Within PBE0, Li2GeO3 (Cmc21) is found to have a maximum phonon frequency at Γ with the non-analytical term correction of 913 cm⁻¹.

Experiment gives H3PO4 (P21/c) a volume of 8.67 Å³/atom (295 K, diffraction). H3PO4 (#14) was studied in SCAN, where its volume per atom equals 9.8 Å³ per atom.